DFT results

## ThCu2(10-11) slab [P6/mmm], 10.1 Å thick layer
LDA results
density of states within about 0.2 eV of the Fermi energy: 0.876 states/eV per atom

## MoP [P-6m2], (11-20) surface, 8.1 Å film
optB86b-vdW results
density of states within about 0.2 eV of the Fermi energy: 0.918 states/eV per atom

## Ta2AsP(11-20) slab [P-6m2], 10.0 Å thick layer
PBEsol results
density of states within about 0.2 eV of the Fermi energy: 0.554 states/eV per atom

## La2Co2O3Se2 [I4/mmm]
r2SCAN results
remark: not the ground state
density of states within about 0.2 eV of the Fermi energy: 0.219 states/eV per atom
degree of spin polarisation around EF: -95.91 %
maximum local spin moment: 2.398 Bohr magnetons
measured: ordered moment = 3.5 μB (for Co, at 10 K, by neutron diffraction, on a powder)

## TiVGe2(100) slab [Imm2], 6.4 Å thick layer
PBEsol results
density of states within about 0.2 eV of the Fermi energy: 0.869 states/eV per atom

## Mn2As [P4/nmm], (100) surface, 7.1 Å film
PBEsol results
density of states within about 0.2 eV of the Fermi energy: 0.733 states/eV per atom
degree of spin polarisation around EF: -0.88 %
maximum local spin moment: 2.894 Bohr magnetons

## W2Mo [I4/mmm]
WC results
density of states within about 0.2 eV of the Fermi energy: 0.513 states/eV per atom
average Fermi velocity: 7.232 10⁵ m/s

## rock-salt InN [Fm-3m], (001) surface, 9.4 Å film
PBE+D3 results
remark: doubtful
density of states within about 0.2 eV of the Fermi energy: 0.086 states/eV per atom

## AuAg, (11-20) film, about 7 Å thick, with Pt for the outermost Ag
PBEsol results
remark: doubtful
density of states within about 0.2 eV of the Fermi energy: 0.367 states/eV per atom

## orthorhombic TiNiSi(010) slab [Pnma], 7.3 Å thick layer
PBE results
density of states within about 0.2 eV of the Fermi energy: 1.063 states/eV per atom

## FeB-type TiSi(001) slab [Pnma], 5.0 Å thick layer
r2SCAN results
density of states within about 0.2 eV of the Fermi energy: 1.098 states/eV per atom

## NaFeAs(100) slab [P4/nmm], 9.8 Å thick layer
r2SCAN results
remark: doubtful
density of states within about 0.2 eV of the Fermi energy: 0.786 states/eV per atom

## As [Cmce], sheet, 5 layers
LDA results
density of states within about 0.2 eV of the Fermi energy: 0.031 states/eV per atom

## CsCl-type MgLi(110) slab, 19.4 Å thick layer
PBE results
density of states within about 0.2 eV of the Fermi energy: 0.485 states/eV per atom

## TiNbN2(11-20) slab [P-6m2], 4.4 Å thick layer
PBE results
density of states within about 0.2 eV of the Fermi energy: 0.774 states/eV per atom

## LaNi2SnSi(100) slab [I4mm], 4.3 Å thick layer
r2SCAN results
density of states within about 0.2 eV of the Fermi energy: 0.609 states/eV per atom

## NbW2Mo [Cmm2]
revPBE results
density of states within about 0.2 eV of the Fermi energy: 0.418 states/eV per atom
average Fermi velocity: 7.274 10⁵ m/s

## TiPtSi2(100) slab [Pmn2_1], 6.1 Å thick layer
PBE results
density of states within about 0.2 eV of the Fermi energy: 0.627 states/eV per atom

## AgP2VSe6 [C2]
PBE results
density of states within about 0.2 eV of the Fermi energy: 0.474 states/eV per atom
degree of spin polarisation around EF: 99.74 %
maximum local spin moment: 2.146 Bohr magnetons

## AlCu [C2/m], (100) surface, 12.9 Å film
PBE results
density of states within about 0.2 eV of the Fermi energy: 0.295 states/eV per atom

## B1 MnO(001) slab, 10.8 Å thick layer
PBEsol results
remark: not the ground state
density of states within about 0.2 eV of the Fermi energy: 0.433 states/eV per atom
degree of spin polarisation around EF: 24.60 %
maximum local spin moment: 4.277 Bohr magnetons

## Mo3CrN4 [P-3m1], (10-10) surface, 4.9 Å film
PBE results
remark: doubtful
density of states within about 0.2 eV of the Fermi energy: 0.566 states/eV per atom

## NiCu5 [C2/m]
optB88-vdW results
density of states within about 0.2 eV of the Fermi energy: 0.427 states/eV per atom

## WMo2AlN4 [Cm], (010) surface, 7.7 Å film
r2SCAN results
density of states within about 0.2 eV of the Fermi energy: 0.350 states/eV per atom

## CrS2(110) slab [I-42d], 9.0 Å thick layer
LDA results
density of states within about 0.2 eV of the Fermi energy: 0.372 states/eV per atom
degree of spin polarisation around EF: 93.75 %
maximum local spin moment: 3.293 Bohr magnetons

## IrO2(001) slab [Pa-3], 9.7 Å thick layer
PBEsol results
density of states within about 0.2 eV of the Fermi energy: 0.747 states/eV per atom

## CeHfN2, (110) film, parent-cubic {100} orientation, with a thickness of about 7 Å
PBEsol results
remark: doubtful
density of states within about 0.2 eV of the Fermi energy: 0.669 states/eV per atom

## Nb(110) slab, 14.0 Å thick layer
PBE results
density of states within about 0.2 eV of the Fermi energy: 1.428 states/eV per atom

## AuCu [Pmmn]
MS2 results
density of states within about 0.2 eV of the Fermi energy: 0.271 states/eV per atom
average Fermi velocity: 10.55 10⁵ m/s

## WMoSi4 [Cmmm], (010) surface, 11.8 Å film
LDA results
density of states within about 0.2 eV of the Fermi energy: 0.431 states/eV per atom

## CuZr2 [I4/mmm], (110) surface, 11.3 Å film
PBEsol results
density of states within about 0.2 eV of the Fermi energy: 1.016 states/eV per atom

## TaCo2Al(110) slab [P4/mmm], 5.9 Å thick layer
PBE results
density of states within about 0.2 eV of the Fermi energy: 0.765 states/eV per atom